Calculated properties

We ran DD-RSH-CAM on Cl incorporated on the Br sublattice (2-fold site) in KBr$_{3}$ (R$\bar{3}$m) (1 out of 24) and found that its theoretical largest energy gap near the Fermi level is 4.914 eV and its theoretical HOMO-LUMO gap is 4.914 eV. We ran SOGGA11-X on Ge substituting for Zn in stannite Cu2ZnSiTe4 (I-42m) (1 in 4) and found that its theoretical largest energy gap near the Fermi level is 1.466 eV and its theoretical HOMO-LUMO gap is 1.466 eV. When undoped Cu2ZnSiTe4 (stannite, I-42m) is measured, the band gap is 1.47 eV (300 K, direct). When TaNO (I4$_{1}$md) is calculated with hybrid DFT (HSE06), the theoretical largest energy gap near the Fermi level is 2.643 eV and the theoretical HOMO-LUMO gap is 2.643 eV. Experimentally, TaNO (P21/c) has a band gap of 2.5 eV (approximate value). When Cd incorporated on the Ga sublattice (site 1 of 2) in ScIn$_{2}$Ga$_{2}$N$_{5}$ (R3m) (1 out of 6) is calculated with MS-PBEl, the theoretical largest energy gap near the Fermi level is 0.542 eV and the theoretical HOMO-LUMO gap is 0.000 eV. When a P atom occupying a Te lattice site (P_Te) (site 3 of 4) in Cd6SSeTe4 (No. 156) (1 of 12 replaced) is calculated with hybrid DFT (HSE06) (remark: doubtful), the theoretical largest energy gap near the Fermi level is 0.918 eV. When TlCdF$_{2}$Cl (P4mm) is calculated with B3PW91, the theoretical largest energy gap near the Fermi level is 3.975 eV and the theoretical HOMO-LUMO gap is 3.975 eV. When As incorporated on the Zn sublattice (site 1 of 8) in ZnS (P3m1) (1 out of 24) is calculated with M06-SX, the theoretical largest energy gap near the Fermi level is 1.398 eV, the total magnetic moment per cell is 1 μ_B and the largest single-site spin moment (m$_{max}$) is 0.337 μ_B. Experiment gives undoped ZnS (β, zincblende, F-43m) a band gap of 3.84 eV. We ran hybrid DFT (HSE06) on Au incorporated on the Sn sublattice (3-fold site) in Sn$_{3}$O$_{4}$ (P2$_{1}$/c) (1 out of 12) (remark: doubtful) and found that its theoretical largest energy gap near the Fermi level is 0.456 eV. Experimentally, Sn3O4 (P21/c) has a band gap of 2.61 eV (nanostructure, diffuse reflectance). When BaCu$_{2}$SnSe$_{4}$ (Ama2) is calculated with r2SCAN+rVV10, the theoretical largest energy gap near the Fermi level is 0.778 eV and the theoretical HOMO-LUMO gap is 0.778 eV. Measurements on it find a band gap of 1.72 eV (powder). We ran hybrid DFT (HSE06) on a neutral O interstitial in Rb2TiBr6 (Fm-3m) (36-atom cell) and found that its theoretical largest energy gap near the Fermi level is 2.526 eV and its theoretical HOMO-LUMO gap is 2.526 eV. When Pb incorporated on the In sublattice (next to 4 P) in ordered InP$_{0.75}$As$_{0.25}$ (I2$_{1}$2$_{1}$2$_{1}$) (12.5% Pb substitution) is calculated with hybrid DFT (HSE06), the theoretical largest energy gap near the Fermi level is 0.294 eV and the theoretical HOMO-LUMO gap is 0.000 eV. We ran hybrid DFT (HSE06) on CdZn$_{2}$O$_{3}$ (P2$_{1}$) and found that its theoretical largest energy gap near the Fermi level is 1.837 eV and its theoretical HOMO-LUMO gap is 1.837 eV.